DFT (PBE) predicts that rhombohedral C$_{5}$Si$_{9}$ in #160 has a volume of 12.5 Å3/atom. DFT (PBE) gives monoclinic AlSc$_{3}$O$_{6}$ in #8 (in the Ga$_{3}$AlO$_{6}$ lattice) an average nearest-neighbor distance of 1.954 Å and a mean radius of the first coordination shell around the scandium site of 2.120 Å. MACE-MPA-0 (machine-learned potential) predicts that AlFeBi₂O₆ in R3, #146 has a bulk modulus B of 105 GPa. PET-OMAD-S (machine-learned potential) predicts that Ga4Cl7 in R-3m has a ΔH$_{f}$ of -0.93 eV per atom. DFT (PBEsol) gives wurtzite magnesium telluride in #186 (biaxial ε$_{∥}$ = +2.4%, (0001) plane) an out-of-plane strain normal to (0001) of -2.288 %. MACE-MPA-0 (machine-learned potential) predicts that tetragonal Al$_{8}$MnLa$_{2}$ in #123 has a volume of 20.3 Å3/atom. hybrid DFT (HSE06) predicts that rhombohedral BiSc$_{3}$O$_{6}$ in #146 (+1% strain applied along the [0001] axis) has a computed E$_{g}$ of 4.24 eV. rVV10 gives monoclinic Zn$_{5}$CdO$_{6}$ in #8 (biaxial ε$_{∥}$ = -4.5%, (010) plane) a computed E$_{g}$ of 0.34 eV. MACE-MPA-0 (machine-learned potential) gives trigonal NiMoP$_{2}$ in #164 (biaxial ε$_{∥}$ = +1.6%, (0001) plane) a volume of 13.6 Å3/atom. DFT (PBE) gives tetragonal NiPd$_{2}$IrGe$_{2}$ in #115 (+2.4% strain applied along the [100] axis) a volume of 15.0 Å3/atom. RPBE predicts that cubic TaRuLaNaO$_{6}$ in #216 has a net magnetization of 0.10 μB per atom. DFT (PBE) gives In3ScN4 in P-43m (remark: doubtful) an average electronic part of the relative permittivity of 7.599. DFT (r2SCAN) predicts that rhombohedral PbSnNi$_{3}$S$_{2}$ in #166 (biaxial ε$_{∥}$ = +2%, (0001) plane) has a volume of 17.3 Å3/atom. MACE-MPA-0 (machine-learned potential) predicts that tetragonal CoAgCaAs$_{2}$ in #119 has a volume of 19.2 Å3/atom. HSE06@PBE predicts that orthorhombic tridymite (silica) in #20 (biaxial ε$_{∥}$ = -1%, (001) plane) has a computed minimum direct band gap of 7.337 eV. In the lab, unstrained SiO2 (P42/mnm) shows an optical gap of 8.75 eV (single crystal, 290 K, optical absorption threshold). DFT (LDA) gives rhombohedral SnPbSeTe in #160 (biaxial ε$_{∥}$ = -1.2%, (0001) plane) a lowest zone-center optical phonon frequency (negative if imaginary) of 44.17 cm^-1. PET-OMAD-S (machine-learned potential) gives hexagonal W$_{2}$NbCN$_{2}$ in #187 a volume of 10.4 Å3/atom. DFT (PBE) gives orthorhombic BiAlAg$_{6}$ in #25 (+1.5% strain applied along the [010] axis) a first-shell Al bond distance (max.) of 3.317 Å. DFT (PBEsol) predicts that cubic tungsten in #229 has an elastic stiffness coefficient c$_{44}$ of 152.1 GPa, a Poisson's ratio (Hill) of 0.292, a polycrystalline P-wave velocity of 5.256 km/s, a transverse sound velocity v$_{t}$ of the polycrystalline aggregate of 2.848 km/s and a Debye temperature derived from elastic moduli of 377.8 K. As measured, it has a C44 of 151 GPa (bcc, single crystal, 298 K), a Poisson's ratio of 0.28 (bcc), a longitudinal speed of sound of 5.18 km/s (ultrasonic), a transverse speed of sound of 2.89 km/s (polycrystal, 295 K) and a Debye temperature of 400 K (low-temperature value). PET-OMat-S (machine-learned potential) gives tetragonal GeSi$_{2}$ in #119 a volume of 21.4 Å3/atom. DFT (PBEsol) predicts that MnFeCo3Ni3 in P4mm has a ΔH$_{f}$ of 0.00 eV per atom. MACE-MPA-0+D3(BJ) (machine-learned potential) gives monoclinic Ti$_{2}$ZrHfO$_{8}$ in #6 (-1% strain applied along the [001] axis) a volume of 19.2 Å3/atom. AM05 predicts that orthorhombic VBiN$_{2}$Br$_{2}$ in #38 (remark: doubtful) has a DOS near E$_{F}$ (about ±0.4 eV) of 0.733 states/eV per atom. DFT (r2SCAN) gives AuCu3-type YIn3 in Pm-3m a Poisson's ratio (Hill) of 0.294, a polycrystalline P-wave velocity of 3.674 km/s, a transverse sound velocity v$_{t}$ of the polycrystalline aggregate of 1.984 km/s and a Debye temperature derived from elastic moduli of 226.7 K. DFT (r2SCAN) predicts that trigonal MoHfN$_{2}$ in #164 (biaxial ε$_{∥}$ = +1.6%, (11-20) plane) has a cell parameter a of 2.986 Å, a cell length c of 5.844 Å, a D$_{calc}$ of 11.28 g cm⁻³, an average nearest-neighbor distance of 2.245 Å, a min. Hf–1NN distance of 2.258 Å and a first-shell Hf bond distance (max.) of 2.264 Å. PET-OMat-S (machine-learned potential) gives hexagonal MoVB$_{4}$ in #187 (remark: without LO-TO splitting) a highest Γ-point phonon frequency of 951 cm^-1. DFT (PBE) gives TmNi2B2C in I4/mmm a DOS near E$_{F}$ (about ±0.2 eV) of 1.359 states/eV per atom, an electron spin polarization in an energy window around E$_{F}$ of -78.14 % and a maximum local spin moment of 1.422 Bohr magnetons. DFT (PBEsol) gives BaNbSb2 in I4/mmm a computed E$_{g}$ of 0.00 eV. DFT (PBEsol) predicts that tetragonal ZrOSe in #119 has a D$_{calc}$ of 5.199 g cm⁻³, an average nearest-neighbor distance of 2.284 Å, a cell parameter a of 4.957 Å, a cell length c of 9.684 Å and an average nearest-neighbor distance at the 3-coordinate Se site of 2.517 Å. rev-vdW-DF2 gives HfZr2TiN4 in C2/m (remark: doubtful: it includes the strain energy of another functional's geometry) a ΔH$_{f}$ of -1.93 eV per atom. SCAN predicts that cubic PdNiSi in #216 (in the PtPdSi lattice) has a computed E$_{g}$ of 0.00 eV. DFT (PBE) gives AlP in R-3m (on the lattice of GaP) a bulk modulus B of 81 GPa. When unstrained AlP (F-43m) is measured, the bulk modulus is 95 GPa.